When Al1 Mn1 O3 (space group P-1) (+2.4% isotropic strain within the (001) plane) is calculated with MACE-MPA-0 (machine-learned potential), the volume is 10.2 Å³ per atom.
We ran r2SCAN on Hg5 Mg1 S6 (space group Cm) and found that its volume is 25.5 Å³ per atom.
When Ge1 N4 O1 Se1 Si3 (space group P1) is calculated with PBEsol, the volume is 13.1 Å³ per atom.
When Ag6 Cr2 F18 Mn1 (space group P-3m1) is calculated with PBE+U, the volume is 14.9 Å³ per atom.
When CaCN2 (space group R-3m) (+1% biaxial strain in the (0001) plane) is calculated with PBE, the volume is 15.1 Å³ per atom. Experiment gives unstrained CaCN2 (R-3m) a volume of 14.54 Å³/atom (diffraction).
When 15R-ZnS (space group R3m) is calculated with PBE, the volume is 20.2 Å³ per atom. In the lab, it shows a volume of 19.85 Å³/atom (15-layer polytype, diffraction).
We ran r2SCAN on palladium (Pd) and found that its volume is 15.0 Å³ per atom. When Pd (Fm-3m) is measured, the volume is 14.75 Å³/atom (diffraction).
We ran PBEsol on BC2N (space group P2221) and found that its volume is 5.8 Å³ per atom.
When Ge5 Se6 Sn1 (space group Pm) (+1% isotropic strain within the (001) plane) is calculated with PBEsol, the volume is 23.2 Å³ per atom.
When Al2 C1 N1 Ti4 (space group P-3m1) is calculated with PBEsol, the volume is 13.2 Å³ per atom.
When D023 zirconium trialuminide (space group I4/mmm) (at 5 GPa) is calculated with LDA, the volume is 15.9 Å³ per atom. As measured, ZrAl3 (I4/mmm) at ambient pressure has a volume of 17.28 Å³/atom (diffraction).
We ran PBE on Nd1 Pt1 Sn1 (space group P-62m) and found that its volume is 23.3 Å³ per atom.
We ran SevenNet-l3i5+D3(BJ) (machine-learned potential) on trigonal Te (space group P3121) and found that its volume is 32.1 Å³ per atom. When it is measured, the volume is 33.77 Å³/atom (diffraction).
When cobalt digermanide (CoGe2) (space group Cmce) (-1% uniaxial strain parallel to [010]) is calculated with PBEsol, the volume is 14.0 Å³ per atom.
When C11b niobium disilicide (+0.5% isotropic strain within the (001) plane) is calculated with LDA, the volume is 14.4 Å³ per atom. In experiments on unstrained NbSi2 (P6222), the volume is 14.60 Å³/atom (diffraction).
When PZT 50/50 (Pb2ZrTiO6) (space group P4mm) is calculated with PBE, the volume is 14.1 Å³ per atom.
We ran PET-OMAD-S (machine-learned potential) on Ti (space group Im-3m) and found that its volume is 16.5 Å³ per atom. Experiment gives it a volume of 17.68 Å³/atom (298 K, diffraction).
When Al2 N1 P1 (space group P3m1) is calculated with PBE, the volume is 15.3 Å³ per atom.
When NiAl3 (space group R-3m) is calculated with PET-OMat-S (machine-learned potential), the volume is 14.5 Å³ per atom.
When Ca1 O6 Ru2 Sr1 (space group Amm2) (-2% uniaxial strain parallel to [010]) is calculated with MACE-MPA-0 (machine-learned potential), the volume is 11.9 Å³ per atom.
When InGa (space group Pm-3m) is calculated with MACE-MPA-0 (machine-learned potential), the volume is 23.3 Å³ per atom.
When Mg5CdO6 (space group Cmmm) (at 5 GPa) is calculated with r2SCAN, the volume is 9.8 Å³ per atom.
When Li6 O6 W1 (space group R-3) is calculated with PBEsol, the volume is 10.0 Å³ per atom.
When Ge1 In6 N8 Zn1 (space group P3m1) is calculated with GFN1-xTB (tight binding), the volume is 16.4 Å³ per atom.